Computed values

crystal & symmetry & case & method & remark & result & observed \\
\hline
Ni2GeSi & Pmn21 & - & PET-OMat-S (machine-learned potential) & - & enthalpy of formation -0.38 eV atom⁻¹ & - \\
CdSiAs2 (cadmium silicon arsenide) & No. 156 & - & GGA-PBE & - & DOS within ~0.2 eV of EF 0.371 states/eV per atom; mean Fermi speed 3.836 10⁵ m/s & - \\
ordered Si0.5Sn0.5 & No. 9 & - & GFN1-xTB (tight binding) & - & average volume per atom 25.8 Å³ per atom & - \\
HgRb4P2 & No. 166 & keeping the K4HgP2 lattice & PBE0@PBE & - & calculated VBM–CBM gap 2.34 eV & - \\
ZnCdSeTe & Pmm2 & -1% uniaxial strain along [010] & GGA-PBEsol & - & average volume per atom 27.7 Å³ per atom & - \\
antiperovskite Ca3SbN & - & +2% [110] uniaxial strain & GGA-PBEsol & - & calculated smallest direct gap 0.304 eV & - \\
BiTaO4 (bismuth tantalate) & No. 88 & - & GGA-PBE & - & average volume per atom 13.9 Å³ per atom & BiTaO4 (Pnna): volume 13.72 Å³/atom (diffraction) \\
MgGe2HfO5 & No. 156 & - & optB88-vdW & doubtful: it includes the strain energy of another functional's geometry & enthalpy of formation -2.20 eV atom⁻¹ & - \\
Al3Tl3P3SbAs2 & No. 157 & at 8 gigapascals & GGA-PBEsol & - & average volume per atom 23.3 Å³ per atom & - \\
Mn2CaSb2 & No. 164 & -0.8% isotropic strain within the (0001) plane & GGA-PBEsol & doubtful & DOS within ~0.2 eV of EF 0.328 states/eV per atom & - \\
VAg2F5 & No. 15 & - & PBE+U & - & total magnetic moment per atom 0.00 μ_B/atom & - \\
MgCd3S2Te2 & P3m1 & - & GGA-PBE & - & bulk modulus B 42 GPa & - \\
NbTiLa2O7 & No. 40 & - & LDA & - & average volume per atom 12.8 Å³ per atom & - \\
ordered GaTe0.5Se0.5 & No. 164 & +1.2% isotropic strain within the (0001) plane & PET-OMAD-S+D3(BJ) (machine-learned potential) & - & strain energy 2.328 meV per atom; average in-plane normal stress (+ tensile, − compressive) 1.191 GPa & - \\
ordered W0.375Mo0.625N & No. 12 & - & PET-OMAD-S (machine-learned potential) & doubtful: the cells may differ in a second way, such as a distortion that only some of them made, so their differences needn't come from the stated change; without LO-TO splitting & highest optical phonon frequency at Γ 629 cm^-1 & - \\
Pd4PtCo4Fe3 & No. 25 & - & SevenNet-0 (machine-learned potential) & - & average volume per atom 13.2 Å³ per atom & - \\
NiTaSi4 & No. 166 & - & MACE-MPA-0 (machine-learned potential) & - & bulk modulus B 142 GPa & - \\
low cristobalite (silica) & - & - & rigid-ion Morse (force field) & - & Voigt–Reuss–Hill shear modulus 38.99 GPa; VRH Young's modulus 66.75 GPa; elastic modulus C11 61.47 GPa; elastic modulus C12 8.73 GPa; elastic modulus C13 -4.76 GPa; elastic modulus C33 40.89 GPa & shear modulus 39.1 GPa (single crystal, Brillouin scattering), Young's modulus 65.17 GPa (α-cristobalite, 298 K, isotropic aggregate average from single-crystal elastic constants), C11 59.4 GPa (Brillouin scattering), C12 3.8 GPa (Brillouin scattering), C13 -4.4 GPa (Brillouin scattering), C33 42.4 GPa (single crystal, Brillouin scattering) \\
rock-salt indium phosphide & - & - & PET-MAD-S 1.6 (machine-learned potential) & - & enthalpy of formation -0.10 eV atom⁻¹ & InP (F-43m): formation enthalpy -75 kJ/mol, or -0.39 eV/atom (298 K, thermochemical tables) \\
CrFePtNi & P4mm & on the lattice of MoFePtNi & GGA-PBE & - & average nearest-neighbor distance ⟨dNN⟩ 2.617 Å; average of the 12 shortest interatomic distances from the Cr site 2.653 Å & - \\
InScAl2N4 & No. 10 & +2.4% [001] uniaxial strain & GW (G0W0@PBEsol) & - & calculated VBM–CBM gap 2.78 eV & - \\
MnCaSi & No. 129 & - & GGA-PBEsol & - & enthalpy of formation -0.37 eV atom⁻¹ & - \\
Ge2BiSb3Se8 & Pm & - & GGA-PBEsol & - & average volume per atom 26.3 Å³ per atom & - \\
ordered In0.5Ga0.5S & No. 186 & - & LDA & - & orientationally averaged effective hole mass (harmonic average) 0.264 mₑ; Voigt–Reuss–Hill shear modulus 22.46 GPa; VRH Young's modulus 57.03 GPa; elastic modulus C11 96.06 GPa; elastic modulus C12 31.01 GPa & - \\
BiInSb4Se6Te3 & - & isolated sheet & RPBE & doubtful & ionization potential (IP) 5.25 eV & - \\
TiScLa2O6 & No. 123 & - & r²SCAN & - & DOS within ~0.2 eV of EF 0.408 states/eV per atom & - \\
SnHfCd2O6 & No. 146 & - & HSE06+D3(BJ) & - & calculated smallest direct gap 3.387 eV & - \\
ordered Hf0.5Zr0.5O2 & No. 7 & at 7.5 gigapascals & GGA-PBE & - & electron effective mass 1.49 mₑ & - \\
ordered Ta0.6Nb0.4C & No. 166 & +0.5% isotropic strain within the (0001) plane & GGA-PBEsol & - & out-of-plane strain normal to (0001) -0.363 % & - \\
Mo3Sb7 & Im-3m & +1.5% uniaxial strain along [111] & TPSS & - & calculated VBM–CBM gap 0.00 eV & - \\
SnPb4Se5 & No. 139 & - & GGA-PBE & - & average volume per atom 29.6 Å³ per atom & - \\
MoHfN2 & No. 187 & - & GGA-PBEsol & - & bulk modulus B 314 GPa & - \\